Computed values

Sr2CuCrO3S in Pmmn, 90° magnetic spiral by PBEsol => calculated Eg 0.50 eV
Y5C in R-3m, uniaxial strain ε = +1.2% along [1-100] by r²SCAN => volume 28.5 Å3/atom
B1 TlCl, biaxial ε∥ = +1%, (110) plane by GAM => static dielectric constant ε0 21.3; vs observed: unstrained TlCl (Pm-3m): static permittivity 31.9 (dielectric measurement at 2 MHz)
half-Heusler MgCuSb in F-43m by LAK => density of states within about 0.2 eV of the Fermi energy 0.123 states/eV per atom